formula	symmetry	system	expt.	method	remark	result
Cl5Cs2OTa	I4mm	-	-	HSE	-	formation energy -2.01 eV per atom
CdHg2MgTe4	Pmm2	-	-	SCAN+rVV10	-	theoretical smallest direct gap 0.387 eV
Fe4NbPt2Ta	P4/mmm	FM spin arrangement	-	GGA-PBEsol	-	magnetic moment 0.69 μB per atom
GeSeTe	P3m1	-	-	rev-vdW-DF2	-	density of states within about 0.2 eV of the Fermi level 0.561 states/eV per atom; mean Fermi velocity 9.482 10⁵ m/s
Mn7S2Te5	R3m	-	-	GGA-PBEsol	-	formation energy 0.03 eV per atom
NbPt6Zn	Amm2	-	-	r²SCAN	-	density of states within about 0.4 eV of the Fermi level 0.456 states/eV per atom; energy relative to the P4/mmm order 5.737 meV/atom
GaNb3RhV3	R3	-	-	GGA-PBEsol	-	volume 15.0 Å³ per atom
Se8SnTa2Zr	P2/m	-2% [010] uniaxial strain	-	SCAN+rVV10	-	energy relative to the unstrained cell 3.638 meV/atom; uniaxial stress, positive in tension -2.360 GPa
ordered Cd1.5Zn0.5Ag	Cmmm	-	-	GGA-PBEsol	-	volume 17.9 Å³ per atom
Cd2SnS2Te	I4/mmm	-	-	GGA-PBEsol	-	density of states within about 0.2 eV of the Fermi level 0.154 states/eV per atom
IrZn7	Fm-3m	-	-	HSE	-	theoretical band gap 0.00 eV
TaW4Mo4	I4/mmm	-	-	SevenNet-0 (machine-learned potential)	-	volume 16.3 Å³ per atom
C6H8B2O4	P-1	-	-	MN15-L	-	theoretical band gap 3.79 eV
Al4Co2CuIr	R-3m	-	-	PET-OMat-S (machine-learned potential)	-	bulk modulus 165 GPa
infinite-layer NiO2Y	-	-	-	HSE	doubtful	bulk modulus 164 GPa
TaTiW2	P4_2/mmc	-	-	r²SCAN	-	theoretical band gap 0.00 eV
CrNi3S4	P-43m	-	-	PBEsol+SOC	-	density of states within about 0.2 eV of the Fermi level 1.089 states/eV per atom
MoCo3	P-6m2	-	MoCo3 (P63/mmc): formation enthalpy -21.2 kJ/mol (298 K, solid-electrolyte emf data)	OFR2	-	formation energy 0.20 eV per atom
Al4Sb3Se	Cmmm	-	-	AM05	-	density of states within about 0.2 eV of the Fermi level 0.406 states/eV per atom
Mg4S2SeTe	P-4m2	-	-	HSEsol	-	theoretical smallest direct gap 2.603 eV; hole mass (harmonic mean over directions) 0.623 m_e
Al3C2P2V	P-3m1	lattice parameters set to Ti3VC2P2 values	-	r²SCAN	-	mean distance to the nearest neighbour 2.199 Å; mean distance from the Al site to its 3 nearest neighbours 2.097 Å
Ti3Sn	Pm-3m	-1.2% biaxial strain in the (110) plane	-	PET-OMat-S (machine-learned potential)	-	energy relative to the unstrained cell 3.086 meV/atom; mean in-plane stress, positive in tension -2.417 GPa
AuCN	P6mm	-	-	rev-vdW-DF2	-	volume 16.7 Å³ per atom
NbNi2TiZn2	P-3m1	-	-	r²SCAN	-	density of states within about 0.2 eV of the Fermi level 0.456 states/eV per atom
MgZrPdAg	F-43m	-	-	r²SCAN	-	lowest optical phonon at the zone centre (negative if imaginary) 78.63 cm⁻¹
RuPt4NiSi4	Amm2	+0.5% uniaxial strain along [100]	-	r²SCAN	-	volume 14.3 Å³ per atom
2H-MoTe2	P6_3/mmc	shear strain of +6.75% between the [1-100] and [0001] directions	unstrained MoTe2 (2H, P63/mmc): band gap 1.0 eV	rVV10	-	theoretical band gap 0.67 eV
Pb6SSe4Te	P3m1	(0001) plane strained biaxially by +2.4%	-	r2SCAN50	-	theoretical band gap 2.37 eV
CrMo2O8	P-3m1	-	-	r2SCAN+SOC	-	theoretical band gap 0.00 eV
Cl6CsKNaY	F-43m	-	-	DFT-LDA	-	volume 27.7 Å³ per atom
O6P4S	P2_1/c	at 3 gigapascals	-	PET-OMat-S+D3(BJ) (machine-learned potential)	-	volume 13.7 Å³ per atom
CaO3Sn	I4/mcm	-	-	revTPSS	-	theoretical smallest direct gap 2.594 eV